Calculations on GeSb2Te (R3m, no. 160) (temperature: 300) with r2SCAN+rVV10 yield a lattice thermal conductivity along [001] at 300 K obtained by solving the BTE with r2SCAN force constants of 1.02 W/m·K.
Measurements on SnS (Pnma) find a thermal conductivity of 1.918 W/(m K) (polycrystal, 99% dense, 323 K, total conductivity from thermal diffusivity). Calculations on orthorhombic SnS (Pnma, no. 62) (temperature: 300) with r2SCAN+rVV10 yield a lattice thermal conductivity along [001] at 300 K obtained by solving the BTE with r2SCAN force constants of 1.78 W/m·K.